Calculated properties

Compound & Space group & System & Method & Remark & Result & observed \\
\hline
trigonal ZnSnS₃ & P3m1, trigonal & initial space group Cm & PBE+D3(BJ) & - & theoretical direct gap E_g,dir 0.934 eV & - \\
tetragonal SiGe & I-4m2, tetragonal & - & GW (G0W0@PBE) & - & theoretical direct gap E_g,dir 1.032 eV & - \\
orthorhombic BaCu₂SnSe₄ & Ama2, orthorhombic & - & DFT-PBE & - & theoretical bandgap 0.39 eV & band gap 1.72 eV (powder) \\
orthorhombic RbYOSe & Pmm2, orthorhombic & constrained to the RbYOS lattice & DFT-PBEsol & without LO-TO splitting & maximum zone-center phonon frequency (no LO-TO splitting) 432 cm^-1 & - \\